Calculated properties

rigid-ion Morse (force field) predicts that cubic perovskite barium stannate (+1.5% strain applied along the [110] axis) has a cell volume per atom of 14.1 Å³/atom. As measured, unstrained BaSnO3 (Pm-3m) has a volume of 13.87 Å³/atom (diffraction). MACE-MPA-0 (machine-learned potential) predicts that orthorhombic GePdO2 (space group Imma) (remark: doubtful: it relaxed to a cell whose proportions differ from the given one's by over 8%) has a cell volume per atom of 14.2 Å³/atom. EAM (force field) predicts that trigonal CoNi2Fe3 intermetallic (space group P3m1) has a cell volume per atom of 11.5 Å³/atom. rev-vdW-DF2 gives tetragonal ordered Cd0.5Zn0.5O (space group P4/nmm) a cell volume per atom of 14.3 Å³/atom. PET-OMAD-S (machine-learned potential) gives Ag (space group Fm-3m) a cell volume per atom of 16.6 Å³/atom. As measured, Ag (Fm-3m) has a volume of 17.06 Å³/atom (diffraction). DFT (PBEsol) predicts that tetragonal CaMnBi2 intermetallic (space group I-4m2) has a cell volume per atom of 26.1 Å³/atom. In the lab, CaMnBi2 (P4/nmm) shows a volume of 28.05 Å³/atom (diffraction). PBE+D3(BJ) gives rhombohedral InSbSeTe2 (space group R3m) (+1.5% strain applied along the [1-100] axis) a cell volume per atom of 29.0 Å³/atom. DFT (PBEsol) predicts that α-NaFeO2-type potassium bismuth sulfide (P2/m site ordering, fraction of unlike pairs = 50%) has a cell volume per atom of 26.6 Å³/atom. Experiment gives KBiS2 (R-3m) a volume of 27.18 Å³/atom (293 K, diffraction). DFT (PBE) predicts that tetragonal mercury zinc tin phosphide (HgZn2Sn3P6) (space group P-4m2) ((001)-plane biaxial strain: -3%) has a cell volume per atom of 23.5 Å³/atom. PET-OMAD-S (machine-learned potential) gives tetragonal lutetium indium nitride (LuInN2) (space group P4/mmm) a cell volume per atom of 12.7 Å³/atom. DFT (PBEsol) predicts that Al5In3P2Bi2Sb4 (space group Cm) has a cell volume per atom of 29.2 Å³/atom. PET-OMat-S (machine-learned potential) predicts that Sn2Si2Ge3C (space group Cm) (+3% biaxial strain in the (100) plane) has a cell volume per atom of 23.0 Å³/atom.